[PBE] L12 Fe3Pt(111), film 4.3 angstroms in thickness: average nearest-neighbor distance ⟨d_NN⟩ = 2.611 Å, height difference between the highest and lowest nuclei in the film = 2.170 Å, shortest interatomic contact = 2.598 Å
[PBEsol] Zr2TiN3(10-10) (space group No. 164), film 8.2 angstroms in thickness: work function Φ = 3.68 eV
[r2SCAN0] CsNaH2O2 (space group No. 6), neutral Na-site vacancy (V_Na), 48-site supercell: calculated largest energy gap near the Fermi level = 3.768 eV, calculated highest occupied to lowest unoccupied eigenvalue gap = 1.024 eV, net spin magnetic moment per cell = 1 Bohr magnetons, maximum spin magnetic moment on a single atom = 0.291 Bohr magnetons
[PBE] SrPd2Ge2 (space group No. 139), La-for-Sr substitution (La_Sr), on 1 of 5 sublattice sites: electronic density of states near the Fermi level (within about 0.4 eV) = 0.566 states/eV per atom
[rVV10] C (space group No. 166), two-dimensional crystal, 5 monolayers: work function Φ = 4.34 eV; vs experiment: C (graphene monolayer, P63/mmc): work function 4.4 eV (monolayer, UPS)
[EAM (force field)] CoPtNi (space group No. 156): shear modulus (VRH average) = 57.76 GPa, Hill-averaged Young's modulus = 157.1 GPa, elastic stiffness c11 = 288.1 GPa, elastic stiffness c12 = 155.9 GPa, elastic stiffness c13 = 129.3 GPa, elastic stiffness c33 = 280.5 GPa
[r2SCAN] Hg3STe2 (space group No. 156), Ga-for-Hg substitution (Ga_Hg) (next to 4 Te), on 1 of 12 sublattice sites: lattice parameter a = 4.489 Å, length of lattice vector c = 11.03 Å, mean distance between the dopant and its 4 nearest neighbours = 2.670 Å, atomic volume change ΔΩ/Ω_0 = -0.819 %
[PBEsol] B3P2N (space group No. 36): harmonic average of the effective mass of holes over crystal directions = 0.569 mₑ, shear modulus (VRH average) = 198.1 GPa, Hill-averaged Young's modulus = 454.0 GPa, ω_max(Γ) of the simulation cell = 945.5 1/cm, energy relative to the composition-weighted average of BN and BP in their P63mc forms = 268.2 meV/atom, polycrystalline Poisson's ratio ν (Hill average) = 0.146
[PBEsol] Ca2TiGeO6 (space group No. 123): lattice parameter a = 3.810 Å, length of lattice vector c = 7.529 Å, mass density = 4.508 g/cm3, average nearest-neighbor distance ⟨d_NN⟩ = 2.032 Å, average distance from Ge to its 6 nearest neighbors = 1.882 Å
[PBEsol] AlGa2B3N6(010) (space group No. 8), film 12.9 angstroms in thickness (remark: doubtful: the cells may differ in a second way, such as a distortion that only some of them made, so their differences needn't come from the stated change): valence band maximum below the vacuum level = 4.92 eV
[PBEsol] CoCuAl4 (space group No. 97): V/N = 13.9 Å3/atom
[PBE+D3(BJ)] Ga5Al3Se8 (space group No. 156), neutral Al-site vacancy (V_Al) (site 1 of 3), 48-site supercell: calculated largest energy gap near the Fermi level = 0.977 eV, calculated highest occupied to lowest unoccupied eigenvalue gap = 0.000 eV